First-principles data

crystal & symmetry & system & experimental value & functional & remark & result \\
\hline
Ge$_{5}$Ta$_{8}$ & R$\bar{3}$m & - & - & BEEF-vdW & - & density of states within about 0.4 eV of the Fermi level 0.597 states/eV per atom \\
Ge$_{3}$TaTi$_{4}$ & C2/c & As substituting for Ge (next to 2 Ge and 8 Ti), 1 out of 12 & - & PET-OMAD-S (machine-learned potential) & - & substitution energy -0.36 eV \\
CaIn$_{2}$O$_{4}$ & Cmcm & P substituting for O (next to 2 Ca and 3 In), 1 out of 16 & - & SOGGA11 & doubtful: it includes the strain energy of another functional's geometry & substitution energy 5.10 eV \\
Bi$_{2}$O$_{5}$Sn & Cmc2$_{1}$ & - & - & r2SCAN & - & electron effective mass 0.58 m_e \\
(101)-oriented EuCo$_2$P$_2$ surface & I4/mmm & 10.6 Å thick layer & bulk EuCo2P2 (I4/mmm): band gap 0 eV (a metal, no gap) & PBEsol & - & calculated band gap 0.00 eV \\
(110) IS$_{2}$SbSr surface & P2$_{1}$/m & d$_{slab}$ = 8.4 Å & - & r2SCAN & - & ionization potential 6.27 eV \\
(101) Co$_{4}$Fe surface & I4/m & d$_{slab}$ = 7.6 Å & - & PBEsol & - & density of states within about 0.2 eV of the Fermi level 1.190 states/eV per atom; spin polarisation near the Fermi level -67.44 %; largest spin moment on one atom 2.794 μB \\
(100) Pd$_{2}$SbSr surface & Pnma & d$_{slab}$ = 11.6 Å & - & MS-PBEl & doubtful: it includes the strain energy of another functional's geometry & surface energy 0.92 J/m2 \\
CV$_{3}$Zr$_{3}$ & Fd$\bar{3}$m & - & - & HSE06 & - & formation energy -0.22 eV/atom \\
(110) Ag$_{2}$W$_{3}$ surface & C2/m & d$_{slab}$ = 8.4 Å & - & rMS-RPBEl & - & density of states within about 0.2 eV of the Fermi level 0.905 states/eV per atom \\
Pd2Te2SeS & P21 & neutral S vacancy, 24-atom cell & - & rVV10 & - & density of states within about 0.4 eV of the Fermi level 0.502 states/eV per atom \\
Ag$_{2}$BeSe$_{4}$Si & I$\bar{4}$ & Co substituting for Ag (site 1 of 2), 1 out of 10 & - & HSE06 & - & calculated gap between filled and empty levels 1.302 eV; net spin moment of the cell 2 μB; largest spin moment on one atom 1.897 μB \\
(110) PdPt$_{4}$Zn$_{5}$ surface & P4/mmm & d$_{slab}$ = 8.0 Å & - & HISS & doubtful & density of states within about 0.2 eV of the Fermi level 0.273 states/eV per atom \\
beta′-MoO$_{3}$ & P2$_{1}$/c & Ni substituting for Mo (site 1 of 2), 1 out of 8 & undoped MoO3 (α): band gap 3.0 eV (approximate, reported values vary from 2.7 to 3.2 eV) & HSE06 & - & calculated widest gap near the Fermi level 1.953 eV; calculated gap between filled and empty levels 1.953 eV; net spin moment of the cell 2 μB; largest spin moment on one atom 0.956 μB \\
Sc4C3 & I-43d & - & - & r²SCAN+rVV10 & - & calculated widest gap near the Fermi level 0.577 eV; calculated gap between filled and empty levels 0.577 eV \\
Fe6CoPtNi4 & Cm & neutral Fe vacancy (site 3 of 6), 36-atom cell, from the pure elements & - & PBEsol & - & formation energy 2.03 eV \\
Ga2Al2BAs5 & R3m & - & - & PET-OMat-S (machine-learned potential) & - & lowest optical phonon at the zone centre (negative if imaginary) 44.65 cm⁻¹ \\
Al$_{2}$AsB$_{4}$N$_{5}$ & R3 & neutral N vacancy (site 2 of 3), 48-atom supercell, elemental reference states & - & r²SCAN+rVV10 & - & formation energy 5.20 eV \\
(110) GeLaPd$_{2}$Sb surface & P4/nmm & d$_{slab}$ = 6.7 Å & - & mBEEF & - & work function 4.13 eV \\
bridgmanite (MgSiO3) & Pnma & - & MgSiO3 (enstatite, Pbca): band gap 8.8 eV (300 K, normal-incidence specular reflectance) & DD-PBE0 & - & calculated widest gap near the Fermi level 9.542 eV; calculated gap between filled and empty levels 9.542 eV \\
Mg$_{2}$Pt$_{3}$Si & R$\bar{3}$m & - & - & r2SCAN & - & lattice constant a 5.433 Å; lattice constant c 11.28 Å; density 11.44 g/cm³; mean distance to the nearest neighbour 2.569 Å; mean distance from Mg to its 16 nearest neighbours 3.062 Å \\
F$_{4}$Ge$_{2}$O & Cc & - & - & LDA & - & calculated widest gap near the Fermi level 3.814 eV; calculated gap between filled and empty levels 3.814 eV \\
(11$\bar{2}$0) GaTiZn surface & P$\bar{6}$m2 & d$_{slab}$ = 16.7 Å & - & HSE06 & doubtful: it includes the strain energy of another functional's geometry & surface energy 1.45 J/m2 \\
(11$\bar{2}$0) AgOSeY surface & R$\bar{3}$m & d$_{slab}$ = 9.9 Å & - & HISS & - & calculated band gap 2.22 eV \\
Ni3P & Cmcm & (001) surface, 13.1 Å film & - & PBEsol & - & work function 4.19 eV \\
(11$\bar{2}$0) CaZn surface & R$\bar{3}$m & d$_{slab}$ = 10.9 Å & - & TM & - & density of states within about 0.2 eV of the Fermi level 0.971 states/eV per atom \\
MgZnGa6 & P4/mmm & neutral Ga vacancy (next to 8 Ga and 4 Mg), 32-atom cell, from the pure elements & - & r2SCAN & - & formation energy -0.07 eV \\
Ga$_{2}$Te$_{5}$ & I4/m & Be substituting for Te (4-fold site), 1 out of 20 & Ga2Te5 (I4/m): smallest direct gap 1.36 eV (film, optical absorption corrected for scattering) & revPBE0 & - & calculated widest gap near the Fermi level 2.118 eV; calculated gap between filled and empty levels 2.118 eV \\
(100) Cs$_{3}$O$_{4}$Re surface & I$\bar{4}$2m & d$_{slab}$ = 16.8 Å & - & HSE06 & - & electron affinity 1.64 eV \\
ZnSiO3 & Ibam & Ga substituting for Si, 1 in 12 & - & PBEsol & - & substitution energy 5.50 eV \\
(111) L12 Ir$_{3}$U surface & - & d$_{slab}$ = 9.2 Å & bulk Ir3U (AuCu3 type, Pm-3m): band gap 0 eV (a metal, no gap) & HSEsol & - & calculated band gap 0.00 eV \\
(110) Ir$_{3}$Rh$_{5}$ surface & P4/mmm & d$_{slab}$ = 5.7 Å & - & HSE06 & - & density of states within about 0.2 eV of the Fermi level 0.995 states/eV per atom \\